* hexagonal CsO (cesium peroxide) in P6$_{3}$/mmc, no. 194: PBE0@PBE computed energy band gap 4.36 eV
* ZnAl2O4 spinel in Fd-3m, +2.4% uniaxial strain along [001]: GLLB-SC computed energy band gap 6.65 eV
* zircon-type LuVO4 in I41/amd: LDA V/N 12.2 Å³/atom [measured: volume = 12.80 Å³/atom (298 K, diffraction)]
* hexagonal CdS (cadmium sulphide) in P6$_{3}$/mmc, no. 194: PBEsol on HSE06 bands + SOC (remark: doubtful: the result may have an error that comes from the set-up or the analysis) μ$_{p}$ at 300 K (isotropic average) 17.44 cm²/(V s), hole drift mobility μ$_{p}$ (⊥ c, T = 300 K) 20.26 cm²/(V s), hole mobility along the c axis at 300 K 11.81 cm²/(V s) [measured: CdS (P63mc): hole mobility = 15 cm²/(V s) (in the basal plane, 295 K, drift mobility, time of flight); CdS (wurtzite, P63mc): hole mobility = 50 cm²/(V s) (300 K)]
* hexagonal AgCu$_{2}$Al in P-6m2, no. 187, fixed AgCu$_{2}$Sn cell: rev-vdW-DF2 D(E) averaged from about 0.2 eV below to about 0.2 eV above E$_{F}$ 0.357 states/eV per atom
* B3P2Sb in Imm2: GGA-PBEsol lowest optical-branch frequency at the BZ center (negative for an imaginary mode) 171.9 cm-1, average lattice thermal conductivity at 300 K 140.5 W m⁻¹ K⁻¹, lattice thermal conductivity (κ$_{xx}$ + κ$_{yy}$ + κ$_{zz}$)/3 at 300 K with one isotope per element 156.2 W m⁻¹ K⁻¹
* cubic diamond (carbon): GGA-PBEsol Hill-averaged Poisson ratio 0.077, H$_{V}$ (empirical estimate) 79.92 GPa, polycrystalline longitudinal sound velocity 18.03 km s⁻¹, transverse sound velocity v$_{t}$ of the polycrystalline aggregate 12.20 km s⁻¹, θ$_{D}$ from elastic constants 2230 K [measured: Poisson's ratio = 0.07 (diamond, 298 K), hardness = 8000 kgf/mm² (diamond), longitudinal speed of sound = 18.2 km/s (diamond, 298 K), transverse speed of sound = 12.31 km/s (cubic, 298 K, quasi-isotropic), Debye temperature = 1860 K (diamond, approximate)]
* rock-salt strontium sulfide, +3% (111) biaxial strain: GGA-PBEsol total energy per atom referenced to zero strain 13.28 meV atom⁻¹, average in-plane normal stress (+ tensile, − compressive) 2.607 GPa
* antifluorite lithium selenide in Fm-3m, no. 225: LDA+SOC electron effective mass 0.37 m_0
* rock-salt strontium oxide: PET-OMAD-S (machine-learned potential) polycrystalline longitudinal sound velocity 5.641 km s⁻¹, transverse sound velocity v$_{t}$ of the polycrystalline aggregate 3.304 km s⁻¹, θ$_{D}$ from elastic constants 425.7 K [measured: longitudinal speed of sound = 5.771 km/s (rock salt, single crystal, 298 K, Hill average from single-crystal constants, ultrasonic pulse), transverse speed of sound = 3.43 km/s (300 K, Hill average of single-crystal elastic constants), Debye temperature = 446 K (rock salt, calorimetric, from very high temperature heat capacity)]
* antifluorite Na2Se in Fm-3m, at 2 GPa: GGA-PBE computed minimum direct energy gap 2.317 eV
* rhombohedral AlBNP in R3m, no. 160, applied [1-100]–[0001] shear of +1.5%: PBE+D3 total energy per atom referenced to zero strain 0.700 meV atom⁻¹, shear stress τ 1.298 GPa
* delta-titanium hydride in Fm-3m, no. 225: r²SCAN V/N 7.1 Å³/atom [measured: volume = 7.42 Å³/atom (diffraction)]
* trigonal ordered ZnS$_{0.5}$Te$_{0.5}$ in P3m1, no. 156: LDA V/N 22.6 Å³/atom
* tetragonal ordered Mg$_{0.5}$Zn$_{0.5}$O in I4$_{1}$/amd, no. 141: rigid-ion Morse (force field) V/N 9.3 Å³/atom
* trigonal BeZn$_{2}$S$_{3}$ in P3m1, no. 156, +3% (10-10) biaxial strain: GW (G0W0 from PBE) computed energy band gap 3.68 eV
* 2H-SiC in P63mc: PBE+D3(BJ) V/N 10.4 Å³/atom [measured: volume = 10.34 Å³/atom (diffraction)]
* hexagonal Ru$_{2}$IrNi in P-6m2, no. 187: SCAN computed energy band gap 0.00 eV
* Co2ScSi2 in I4/mmm: GGA-PBEsol compression modulus 171 GPa
* cubic LuN$_{2}$ in Fm-3m, no. 225: GGA-PBE D(E) averaged from about 0.2 eV below to about 0.2 eV above E$_{F}$ 1.232 states/eV per atom, ⟨v$_{F}$⟩ 3.526 10⁵ m/s
* CsAu in Pm-3m, -0.5% biaxial strain in the (001) plane: HSE computed minimum direct energy gap 1.491 eV
* rhombohedral ZnSiN$_{2}$ (zinc silicon nitride) in R3m, no. 160, under biaxial strain of +1.5% in the (0001) plane, other dimensions fixed: HSE06@PBE computed minimum direct energy gap 2.001 eV
* Mo2CSi in Pmm2: MACE-MPA-0 (machine-learned potential) (remark: doubtful: it relaxed to a cell whose proportions differ from the given one's by over 8%) E$_{form}$ 0.02 eV per atom
* fluorite-type lutetium dihydride in Fm-3m, no. 225: PW91 D(E) averaged from about 0.2 eV below to about 0.2 eV above E$_{F}$ 0.195 states/eV per atom, ⟨v$_{F}$⟩ 7.159 10⁵ m/s